DFT results

Compound; Space group; Case; Method; Remark; Result; measured
Y/Sb co-substituted rutile TiO2 (1 Y and 1 Sb per 8 f.u., each replacing one Ti); -; energetically most favorable arrangement found, no external stress, C2 space group, axes of the rutile parent cell with a ≤ b, single-domain fixed-cell response at 0 K; LDA; "the same calculation in r2SCAN+rVV10 missed its lab check; functionals disagree on whether it's polar; the cell is polar, so this may be a frozen ferroelectric's response; undoped rutile TiO2 comes out much too soft"; "lowest principal static permittivity 30.9; middle principal static permittivity 58.3; highest principal static permittivity 137"; -
fluorinated α-Al2O3(0001) (15.3 bridging F/nm²) with adsorbed H2O; -; not dissociated, surface concentration 0.73E14 cm-2; r2SCAN+rVV10; not checked against measurements; adsorption energy (negative if bound) -0.16 eV; -
clean (110) surface of tungsten; -; "reaction PhNMe2 → C8H10N* + H* (by C-H scission; PhNMe2 = N,N-dimethylaniline), 1.13 nm² slab cell, gas phase at 10 Pa"; transition-state theory on rev-vdW-DF2//r2SCAN+rVV10; this method missed its lab check on sticking probabilities; "log10 of the net rate per site in s⁻¹, ignoring competing reactions (150 °C) 4.3; log10 of the net rate per site in s⁻¹, ignoring competing reactions (250 °C) 4.3; log10 of the net rate per site in s⁻¹, ignoring competing reactions (350 °C) 4.3; log10 of the net rate per site in s⁻¹, ignoring competing reactions (450 °C) 4.3"; -
Hf(NH3)CpCl adsorbed on Hf/N-terminated HfN(100); -; -; optB88-vdW//rev-vdW-DF2; "the same calculation in rev-vdW-DF2 missed its lab check; the program warned about an electronic state"; formation energy (against Hf(s), CH4(g), HCl(g), NH3(g) and H2(g)) 1.27 eV; -
reaction WH2F3(g) + e⁻ → WHF3(g) + H⁻(g); -; -; ωB97M-V//ωB97X-D3(BJ); not checked against measurements; thermochemical threshold energy at 0 K 1.35 eV; -
AlN(10-10) surface with one NH2 bonded to each topmost Al atom and one H to each topmost N atom; -; "reaction N-AlMe2* + H → N-AlMe(CH2)* + H2 (hydrogen abstraction by a radical; following N-H* + AlMe3 → N-AlMe2* + CH4; the grafted Al is bonded to one N and one NH2 of the surface), computational cell spanning 0.93 nm^2"; rev-vdW-DF2//r2SCAN+rVV10; not checked against measurements; "reaction energy (from the separated reactants to the separated products) -0.38 eV; reaction energy (from the separated reactants to the adsorbed products, before desorption) -0.43 eV; desorption energy of the gaseous product 0.04 eV"; -
clean (0001) surface of ruthenium; -; reaction benzotriazole → C6H4N3* + H* (by C-H scission), 1.01 nm² periodic slab model; RPBE//r2SCAN+rVV10; r2SCAN+rVV10 missed its lab check on barriers; "activation barrier (from the adsorbed state) 0.61 eV; transition-state energy (relative to the separated reactants) 0.40 eV"; -
an isolated pair of neutral Ir and Bi atoms; -; lowest electronic state found, head-on collision, by centre-of-mass energy; scalar-relativistic PBE0; "not checked against measurements; lacks spin-orbit coupling, which matters here"; "distance of closest approach (at 1 eV) 1.977 Å; distance of closest approach (at 3 eV) 1.906 Å; distance of closest approach (at 10 eV) 1.763 Å; distance of closest approach (at 30 eV) 1.571 Å; distance of closest approach (at 100 eV) 1.309 Å"; -
[W(OH)4(H2O)2] dissolved in water; -; distorted octahedral, triplet; ωB97M-V/SMD//B3LYP-D4 with no outer waters; -; "lowest Wiberg bond order from W to hydroxide 0.68; highest Wiberg bond order from W to hydroxide 0.80; lowest Wiberg bond order from W to water 0.25; highest Wiberg bond order from W to water 0.28"; -
H-Si(110) surface with each top Si atom singly terminated; -; etch step (*Si)(*SiH)2Si(OH) + H2O(g) + H2O(g) → (*Si)(*SiH)Si(OH)2 + *SiH2 + H2O(g) (H2O breaking the Si-Si chain bond, with a second H2O as the proton's relay), lateral cell size: 1.25 nm²; transition-state theory on r2SCAN+rVV10; "this method missed its lab check on barriers; a lower path may exist"; "log10 of the rate constant of crossing the barrier in s⁻¹ (from the adsorbed state, 25 °C) -25.6; log10 of the rate constant of crossing the barrier in s⁻¹ (from the adsorbed state, 250 °C) -10.0; log10 of the rate constant of crossing the barrier in s⁻¹ (from the adsorbed state, 600 °C) -1.7"; -
the gas-phase reaction [BeI2]2 → 2 BeI2; -; -; r2SCAN-D4//PBE0-D3(BJ); not checked against measurements; dissociation enthalpy at 298 K 89.5 kJ/mol; -
underdense amorphous InGaZnO4 of density 5.24 g/cm³; -; In atom (bonded to 5 O at 2.06 to 2.45 Å), defect-free quenched configuration #1; LAK on r2SCAN geometries; "such values missed their lab check, which had only other elements; a learned potential made the glass; the sign means little, as η is near 1"; quadrupole coupling C_Q of ¹¹⁵In -229 MHz; -
anion dissociation (ReOF2⁻ → ReF2 + O⁻, gas phase); -; -; ωB97M-V//ωB97X-D3(BJ); "not checked against measurements; a ground state's spin is unsure"; dissociation energy at 0 K 6.97 eV; -
Na3Cu4S4; No. 55; c < a < b setting; r²SCAN; -; "lattice constant a 7.226 Å; lattice constant b 14.424 Å; lattice constant c 3.708 Å"; a = 7.163, b = 14.624, c = 3.771 Å (diffraction, on the paper's own axes)
adlayer of acac on Si-terminated NiSi2(111); -; 1.15 nm² cell, acac: acetylacetonate; rev-vdW-DF2; -; "work function (0.9 per nm²) 3.65 eV; mean Bader charge per adsorbate (0.9 per nm²) -1.06 e; work function (1.7 per nm²) 3.21 eV; mean Bader charge per adsorbate (1.7 per nm²) -1.16 e; work function (2.6 per nm²) 2.93 eV; mean Bader charge per adsorbate (2.6 per nm²) -1.19 e"; -
an isolated pair of neutral Li and Cu atoms; -; lowest electronic state found, classical scattering by the repulsive part of the potential, by centre-of-mass energy; scalar-relativistic CCSD(T); not checked against measurements; "momentum-transfer cross section (at 100 eV) 1.48 Å²; momentum-transfer cross section (at 300 eV) 0.755 Å²; momentum-transfer cross section (at 1000 eV) 0.306 Å²; momentum-transfer cross section (at 3000 eV) 0.119 Å²"; -